Crystal & Symmetry & Method & Atomic volume [A^3/atom] & expt. \\
\hline
magnesium orthovanadate & Cmce & r²SCAN+U & 11.0 & - \\
Cr3N & C222_1 & r2SCAN & 11.5 & - \\
La2AsI2 & P-3m1 & vdW-DF3-opt2 & 35.7 & - \\
Sr3GeO5 & I4cm & r²SCANh & 14.7 & - \\
Sr2W2N5 & C2/m & r2SCAN & 15.6 & - \\
Ti2V4O9 & P-3c1 & r²SCAN+U & 10.3 & - \\
AgAsS & Pnma & r²SCAN+rVV10 & 23.0 & - \\
Zr2GaSb3 & P-4m2 & r2SCAN & 22.6 & - \\
SrAl5 & P6/mmm & r2SCAN & 20.6 & - \\
Ba3SrHfO6 & R-3c & HSEsol & 17.1 & - \\
Ba2Cu2ThTe5 & C2/m & r2SCAN & 32.3 & - \\
Ag8BiCd16Al7S32 & I-42m & r²SCANh & 23.6 & - \\
SrAc5Se8 & I-4 & r²SCAN+rVV10 & 29.1 & - \\
TiNb6Mo3 & P2_1/m & r2SCAN & 17.1 & - \\
K16Bi7AlCl40 & Cm & HSEsol & 26.9 & - \\
Co7Pt3 & C2/m & r²SCAN+rVV10 & 12.3 & - \\
V7Sn & I4/mmm & PBEsol & 13.9 & - \\
half-Heusler TiPdSn & F-43m & r2SCAN & 19.6 & - \\
Zn2CoTeO6 & C2/c & r²SCAN+U & 11.3 & - \\
NaCa4B3N6 & Im-3m & r2SCAN & 13.4 & - \\
MgPd7Si2 & I4/mmm & r2SCAN & 15.2 & - \\
CaPtAl2 & Cmcm & r2SCAN & 20.0 & - \\
Y2ZnAl3 & R-3m & r2SCAN & 19.8 & - \\
Mn2VGe & Fm-3m & r2SCAN & 13.9 & - \\
TiOsCu & P6_3/mmc & r2SCAN & 13.6 & - \\
Sr16Cu7TiO28 & P1 & r²SCAN+U & 14.0 & - \\
Fe4Ni15Sn & P4/m & r2SCAN & 11.2 & - \\
Dy3Cu2Ga3 & Cmcm & r2SCAN & 19.8 & - \\
RbAuO2 & Cmcm & r2SCAN & 21.6 & volume = 20.89 Å³/atom (diffraction) \\
LiCu6Zn3 & P21/m & r2SCAN & 12.2 & - \\
Sr2MgUO6 & P21/c & HSE06 & 13.7 & - \\
Y2B3C2 & Cmmm & LDA & 11.5 & volume = 12.16 Å³/atom (diffraction) \\